{"compound": "monoclinic Li5 Sb4 Si1", "space_group": "C2/m", "method": "DFT-r2SCAN", "magnetic moment per atom [μ_B/atom]": 0.00}
{"compound": "MgGe2Br6", "space_group": "Pa-3", "method": "DFT-HSE06", "magnetic moment per atom [μ_B/atom]": 0.00}
{"compound": "rhombohedral Bi2 Ge4 Se7", "space_group": "R-3m", "method": "r2SCAN+D4", "modulus of rigidity (G) [GPa]": 18, "elastic modulus (E) [GPa]": 45}
{"compound": "rhombohedral S6 Sc1 Ta3", "space_group": "R32", "system": "temperature: 300, mass of: Ta, mass: 92.9", "method": "Boltzmann equation in r2SCAN, with Ta's mass set to 92.9", "Tr(κ_ph)/3 at room temperature from the phonon Boltzmann equation at the r2SCAN level, with one atomic species assigned a different mass [W m⁻¹ K⁻¹]": 23.33, "largest principal value of the r2SCAN BTE lattice thermal conductivity tensor at room temperature with the mass of one element artificially altered [W m⁻¹ K⁻¹]": 29.61, "minimum over directions of the lattice thermal conductivity κ_l at room temperature from r2SCAN Boltzmann transport with mass substitution on one element [W m⁻¹ K⁻¹]": 10.78, "r2SCAN-BTE phonon thermal conductivity anisotropy factor (highest/lowest direction) at room temperature after changing the atomic mass of one element": 2.75, "mean phonon thermal conductivity of the isotopically pure crystal at room temperature from the Boltzmann transport equation in r2SCAN, with the mass of one element altered [W m⁻¹ K⁻¹]": 23.50, "mean relative phonon linewidth at room temperature (BTE, r2SCAN, one element's mass changed) [%]": 0.42}
{"compound": "TiPoTe", "space_group": "P3m1", "method": "r2SCAN, intrinsic part, bands filled at 300 K", "collinear spin Hall conductivity from r2SCAN with spins parallel to the spin current [ħ/e S/cm]": 91, "σ_SH (r2SCAN) [ħ/e S/cm]": -77}
{"compound": "rhombohedral Al1 F6 Ga1", "space_group": "R32", "method": "DD-r2SCANH with spin-orbit coupling", "DD-r²SCANH E_g(min. direct) − E_g(fundamental) [eV]": 0.00}
{"compound": "CdCl2", "space_group": "P-3m1", "method": "HSE06+D3", "calculated VBM–CBM gap [eV]": 4.99, "experiment": "CdCl2 (R-3m): band gap 6.4 eV (single crystal, near-normal-incidence reflectance)"}
{"compound": "V6IrSi", "space_group": "Pm-3", "method": "DFT-r2SCAN", "modulus of rigidity (G) [GPa]": 112, "elastic modulus (E) [GPa]": 289}
{"compound": "cubic Co1 Er1 Sb1", "space_group": "F-43m", "method": "DFT-PBEsol", "B_0 [GPa]": 108}
{"compound": "rhombohedral As3 Bi9 Sb4", "space_group": "R-3m", "method": "r2SCAN+rVV10", "lowest intraband plasma frequency over all polarization directions [eV]": 3.20, "free-carrier plasma frequency along the direction where it is highest [eV]": 3.38, "plasma frequency along the a axis [eV]": 3.38, "Drude plasma frequency for E ∥ b [eV]": 3.38, "ω_p,c [eV]": 3.20, "Fermi velocity (RMS average) [10⁵ m/s]": 7.27}
{"compound": "tetragonal Be1 Ge1 N2", "space_group": "P-4m2", "method": "DFT-HSE06", "calculated smallest valence-to-conduction band separation at the same k-point [eV]": 4.36, "bandgap calculated with spin–orbit coupling (SOC) [eV]": 4.36, "experiment": "Be1 Ge1 N2 (Pmc21): band gap 4.9 eV (powder, diffuse reflectance)"}
{"compound": "TiMoSi4", "space_group": "Cmmm", "method": "DFT-r2SCAN", "magnetic moment per atom [μ_B/atom]": 0.00}
{"compound": "orthorhombic Ag4 Br1", "space_group": "Cmcm", "method": "rev-vdW-DF2", "V/N [Å³/atom]": 20.8}
{"compound": "1T-NiTe2", "method": "r2SCAN+rVV10", "magnetic moment per atom [μ_B/atom]": 0.00}
{"compound": "HgGeTe", "space_group": "P3m1", "method": "r2SCAN+rVV10", "ΔH_f [eV/atom]": 0.02}
{"compound": "tetragonal Ca1 In4 Te3", "space_group": "I4/mcm", "method": "DFT-HSE06", "mass density [g cm⁻³]": 5.95, "decomposition energy (negative if stable) [meV/atom]": 100}